Simulation summary

With GW (G₀W₀@PBE), we obtain for Cs5RbI6 (space group P2/m, #10) a calculated band gap E_g of 5.62 eV.
Calculations on Ga3P2As (space group P3m1, #156) (+0.8% equibiaxial strain in (0001)) with HSE06@PBE yield a calculated band gap E_g of 1.92 eV.
With TPSS, we obtain for TaMo (space group Cmmm, #65) a calculated band gap E_g of 0.00 eV.
Calculations on Al4Te2SeS (space group P3m1) (+1.6% biaxial strain in the (0001) plane, other dimensions held) with GW (G₀W₀@PBEsol) yield a calculated band gap E_g of 1.55 eV.
With HSEsol, we obtain for Cu2O (space group Pn-3m) a calculated band gap E_g of 2.10 eV. In experiments on Cu2O (Pn-3m), the band gap is 2.1 eV (direct).
With PBEsol+D3, we obtain for elpasolite Rb2NaAlF6 (space group Fm-3m) a calculated band gap E_g of 7.11 eV.
With PBE0@PBE, we obtain for Pb3F5Cl (space group Cmc21, #36) (at a pressure of 4.5 GPa) a calculated band gap E_g of 5.53 eV.
Calculations on ZrO2 (space group P42/nmc) with SCAN yield a calculated band gap E_g of 4.68 eV. In experiments on it, the band gap is 5.8 eV (tetragonal).
With LDA, we obtain for rhombohedral CrBr3 a calculated band gap E_g of 1.13 eV. Experiment gives it an optical gap of 1.48 eV (1.6 K, photoluminescence).
With PBE, we obtain for VFeC (space group P3m1, #156) a calculated band gap E_g of 0.00 eV.
Calculations on Sn2S3Se (space group Cm, #8) (at a pressure of 1.5 GPa) with LDA yield a calculated band gap E_g of 0.55 eV.
Calculations on B20 RuGe (at a pressure of 4 GPa) with HSE06@PBE (remark: doubtful: the step to a band edge, which was taken from another method's bands, may not hold here) yield a calculated band gap E_g of 0.25 eV. Experimentally, RuGe (B20 cubic, P213) at ambient pressure has a band gap of 0.15 eV (ceramic, electrical resistivity).
With r2SCANh, we obtain for Ta3VO10 (space group Pm) (+0.75% biaxial strain in the (100) plane) a calculated band gap E_g of 2.55 eV.
Calculations on BiAlO3 (space group R-3c, #167) with r²SCAN yield a calculated band gap E_g of 2.94 eV.
With AM05, we obtain for η-Cu2In (at a pressure of 6 GPa) a calculated band gap E_g of 0.00 eV.
Calculations on MoSeO4 (space group P2/m, #10) (at a pressure of 7.5 GPa) with PW91 yield a calculated band gap E_g of 0.00 eV.
Calculations on β-cristobalite SiO2 (space group I-42d, #122) (+1% equibiaxial strain in (001), other strain components zero) with PW91 yield a calculated band gap E_g of 5.70 eV. Experimentally, unstrained SiO2 (amorphous, fused silica) has a band gap of 9.0 eV (298 K).
With PBEsol+SOC, we obtain for TiO2 (space group Fm-3m, #225) (at the lattice parameters of ZrO2) a calculated band gap E_g of 0.86 eV. Experimentally, unstrained TiO2 (phase not stated) has a band gap of 3.0 eV (298 K).
With LDA, we obtain for BiSb3Se3Te3 (space group R3m, #160) (-2.25% equibiaxial strain in (001), other strain components zero) (remark: doubtful: the gap is so narrow that the bands may be crossed or inverted) a calculated band gap E_g of 0.12 eV.
With PBE, we obtain for MgZnGe2O4 (space group Cm, #8) a calculated band gap E_g of 1.17 eV.
With HSE06, we obtain for ZrSnO4 (space group Cmmm, #65) a calculated band gap E_g of 3.85 eV.
With PBE, we obtain for Sc3Ga3WO12 (space group R3, #146) a calculated band gap E_g of 3.33 eV.
With rSCAN, we obtain for Ni (space group Im-3m) a calculated band gap E_g of 0.00 eV. Experimentally, Ni (phase not stated) has a band gap of 0 eV (a metal, no gap).
Calculations on Ba2PbAs2 (space group Cmc21, #36) with HSE06@PBE yield a calculated band gap E_g of 0.45 eV.
With r²SCAN, we obtain for Pb2Si3C3Sn2 (space group R3m, #160) (at the lattice parameters of Ge2Si3C3Sn2) a calculated band gap E_g of 0.00 eV.
With PBE, we obtain for Ca2TiGeN4 (space group I-4, #82) (ε_[100] = -3%, uniaxial) a calculated band gap E_g of 2.85 eV.
Calculations on ScZn5 (space group P6/mmm, #191) (at the lattice parameters of ScNi5) with PBEsol yield a calculated band gap E_g of 0.00 eV.
With GW (G₀W₀@PBE), we obtain for Zr3TiO6Se2 (space group Pm, #6) a calculated band gap E_g of 2.48 eV.
With LDA, we obtain for HfSnS4 (space group P2/m, #10) (+3% equibiaxial strain in (100)) a calculated band gap E_g of 0.00 eV.
With PBE+D3(BJ), we obtain for α-Bi2SeO5 (space group Aem2, #39) (ε_[001] = +1%, uniaxial) a calculated band gap E_g of 2.79 eV.
Calculations on CdHgSTe (space group P3m1, #156) (ε_[0001] = -1.2%, uniaxial) with PBEsol yield a calculated band gap E_g of 0.00 eV.
Calculations on Hg6S4SeTe (space group P3m1) with MS2 yield a calculated band gap E_g of 0.00 eV.